Simulation summary

| Formula | Symmetry | Case | Method | Remark | Result | observed |
|---|---|---|---|---|---|---|
| KNaInHg | P4/nmm | - | PBE | - | electronic density of states near the Fermi level (within about 0.2 eV) 0.586 states/eV per atom | - |
| Sr2RuSnO6 | C2/m | - | PBEsol | - | electronic density of states near the Fermi level (within about 0.2 eV) 0.488 states/eV per atom; spin polarization near EF -98.93 %; largest atomic spin magnetic moment 1.345 Bohr magnetons | - |
| CuInBi | #107 | - | rev-vdW-DF2 | - | electronic density of states near the Fermi level (within about 0.2 eV) 0.423 states/eV per atom | - |
| Co2NiSi6 | #139 | +2% [110] uniaxial strain, lateral dimensions fixed | AM05 | - | electronic density of states near the Fermi level (within about 0.2 eV) 0.260 states/eV per atom | - |
| CaGaN | P4/nmm | -0.8% biaxial strain in the (001) plane | PBEsol | - | electronic density of states near the Fermi level (within about 0.2 eV) 0.146 states/eV per atom; E_strained − E_unstrained 1.234 meV per atom; average in-plane normal stress (+ tensile, − compressive) -1.481 GPa | - |
| L12-ordered CoNi3 | - | - | LDA | - | electronic density of states near the Fermi level (within about 0.2 eV) 1.513 states/eV per atom; mean Fermi velocity ⟨vF⟩ 2.213 10⁵ m/s; spin polarization near EF -78.42 %; largest atomic spin magnetic moment 1.631 Bohr magnetons | CoNi3 (Fm-3m): ordered moment 1.9 μB (for Co, neutron diffraction) |
| AuCu3Sn4 | #10 | +1.5% (001) biaxial strain, out-of-plane dimension fixed | WC | - | electronic density of states near the Fermi level (within about 0.2 eV) 0.334 states/eV per atom | - |
| AuCuO2 | #166 | - | LAK | - | electronic density of states near the Fermi level (within about 0.2 eV) 0.478 states/eV per atom; mean Fermi velocity ⟨vF⟩ 3.344 10⁵ m/s | - |
| Sn2CGe | #25 | at a pressure of 1.5 GPa | r2SCAN | - | electronic density of states near the Fermi level (within about 0.2 eV) 0.267 states/eV per atom; mean Fermi velocity ⟨vF⟩ 8.260 10⁵ m/s | - |
| MoTaN2 | Pnnm | - | r2SCAN | - | electronic density of states near the Fermi level (within about 0.2 eV) 0.440 states/eV per atom | - |
| VTiCN | #123 | - | LDA | - | electronic density of states near the Fermi level (within about 0.2 eV) 0.515 states/eV per atom; mean Fermi velocity ⟨vF⟩ 5.010 10⁵ m/s | - |
| TiMoN | I41md | - | LDA (VWN) | - | electronic density of states near the Fermi level (within about 0.2 eV) 0.873 states/eV per atom | - |
| CuO | P42/mmc | - | PBEsol | - | electronic density of states near the Fermi level (within about 0.2 eV) 0.559 states/eV per atom; mean Fermi velocity ⟨vF⟩ 2.967 10⁵ m/s | - |
| bismuth dioxide | #136 | at a pressure of 8 GPa | LAK | - | electronic density of states near the Fermi level (within about 0.2 eV) 0.338 states/eV per atom | - |
| LiAu3 | #139 | (001) plane strained biaxially by +1.5% | PBEsol | - | electronic density of states near the Fermi level (within about 0.2 eV) 0.259 states/eV per atom; mean Fermi velocity ⟨vF⟩ 10.25 10⁵ m/s | - |
| Na6ZnSn2 | #12 | (010) plane strained biaxially by -2.4% | SCAN | - | electronic density of states near the Fermi level (within about 0.2 eV) 0.053 states/eV per atom | - |
| ordered PdSi0.25Ge0.75 | #6 | - | PBE | - | electronic density of states near the Fermi level (within about 0.2 eV) 0.246 states/eV per atom | - |
| TiNiGe | P4/nmm | - | TPSS | - | electronic density of states near the Fermi level (within about 0.2 eV) 0.495 states/eV per atom | - |
| AuInO2 | #99 | - | PBEsol | - | electronic density of states near the Fermi level (within about 0.2 eV) 0.603 states/eV per atom; mean Fermi velocity ⟨vF⟩ 2.251 10⁵ m/s | - |
| HfWC2 | #166 | - | LDA (VWN) | - | electronic density of states near the Fermi level (within about 0.2 eV) 0.274 states/eV per atom; mean Fermi velocity ⟨vF⟩ 6.217 10⁵ m/s | - |
| zirconium ditelluride | #164 | (0001) plane strained biaxially by -1% | r²SCAN+rVV10 | - | electronic density of states near the Fermi level (within about 0.2 eV) 0.301 states/eV per atom; mean Fermi velocity ⟨vF⟩ 5.583 10⁵ m/s | - |
| YTaAg3Ga3 | #115 | (110) plane strained biaxially by +1.5% | PBE | doubtful | electronic density of states near the Fermi level (within about 0.2 eV) 0.524 states/eV per atom | - |
| TiMoRh3Co3 | #99 | (001) plane strained biaxially by +0.8% | PBEsol | - | electronic density of states near the Fermi level (within about 0.2 eV) 0.823 states/eV per atom; E_strained − E_unstrained 2.134 meV per atom; average in-plane normal stress (+ tensile, − compressive) 3.286 GPa | - |
| PbSiCSn | #25 | - | PBEsol | - | electronic density of states near the Fermi level (within about 0.2 eV) 0.296 states/eV per atom | - |
| Hf2V2N3 | #160 | - | PBEsol | - | electronic density of states near the Fermi level (within about 0.2 eV) 0.391 states/eV per atom | - |
| 1T-rhodium ditelluride | - | (0001) plane strained biaxially by -2.4% | r²SCAN+rVV10 | - | electronic density of states near the Fermi level (within about 0.2 eV) 0.480 states/eV per atom; mean Fermi velocity ⟨vF⟩ 6.670 10⁵ m/s; E_strained − E_unstrained 12.96 meV per atom; average in-plane normal stress (+ tensile, − compressive) -3.638 GPa | - |
| Mg3Ag4In | #166 | (0001) plane strained biaxially by -0.5% | r2SCAN | - | electronic density of states near the Fermi level (within about 0.2 eV) 0.239 states/eV per atom; E_strained − E_unstrained 0.531 meV per atom; average in-plane normal stress (+ tensile, − compressive) -0.886 GPa | - |
| Cd3Zn2O5 | R-3m | +2% uniaxial strain along [0001], other dimensions held | PW91 | doubtful | electronic density of states near the Fermi level (within about 0.2 eV) 0.024 states/eV per atom | - |
| Rh | Fm-3m | - | optB88-vdW | - | electronic density of states near the Fermi level (within about 0.2 eV) 1.365 states/eV per atom; mean Fermi velocity ⟨vF⟩ 5.901 10⁵ m/s; VRH shear modulus G 149.6 GPa; Young's modulus E in the Hill approximation 376.1 GPa; c11 408.5 GPa; c12 182.3 GPa | shear modulus 147 GPa (fcc, 298 K, annealed), Young's modulus 386 GPa (293 K, 99% purity), C11 412.6 GPa (single crystal, 300 K), C12 193.5 GPa (single crystal, 300 K) |
| CsB2C6 | Amm2 | - | PBE | doubtful: the k-mesh, or the interpolation on it, may be too coarse | electronic density of states near the Fermi level (within about 0.2 eV) 0.233 states/eV per atom | - |
| Hf2Au | #139 | (001) plane strained biaxially by +0.75% | PBEsol | - | electronic density of states near the Fermi level (within about 0.2 eV) 0.374 states/eV per atom; mean Fermi velocity ⟨vF⟩ 4.741 10⁵ m/s; E_strained − E_unstrained 1.014 meV per atom; average in-plane normal stress (+ tensile, − compressive) 1.091 GPa | - |
| Be5Sc | #191 | (0001) plane strained biaxially by -0.5% | RPBE | - | electronic density of states near the Fermi level (within about 0.2 eV) 0.276 states/eV per atom | - |